## AuAlO2 (space group R-3m)
DFT-LDA results
static dielectric constant: 13.1

## tetragonal ordered AlP0.5As0.5 (space group P-4m2)
DFT (PBEsol) results
static dielectric constant: 11.0

## alpha-cesium chloride (space group Pm-3m), at 2 GPa
DFT-LDA results
static dielectric constant: 6.5
lab value: CsCl (Pm-3m) at ambient pressure: static permittivity = 7.2

## CdCl2 (space group P63mc), on the lattice of CdBr2
PBE+D3(BJ) results
static dielectric constant: 7.1

## ferroelectric sodium nitrite
DFT (PBE) results
static dielectric constant: 5.3
lab value: static permittivity = 8 (298 K, at 1 kHz)

## ceria (CeO2) (space group Fm-3m), -1% biaxial strain in the (111) plane
DFT (PBEsol) results
static dielectric constant: 27.3
lab value: unstrained CeO2 (cubic, Fm-3m): static permittivity = 26

## tetragonal As2OSr4 (space group I4/mmm), +3% uniaxial strain along [110], other dimensions held
DFT (PBEsol) results
remark: doubtful
static dielectric constant: 55.1

## K2S3 (space group Cmc21)
DFT (PBEsol) results
static dielectric constant: 7.7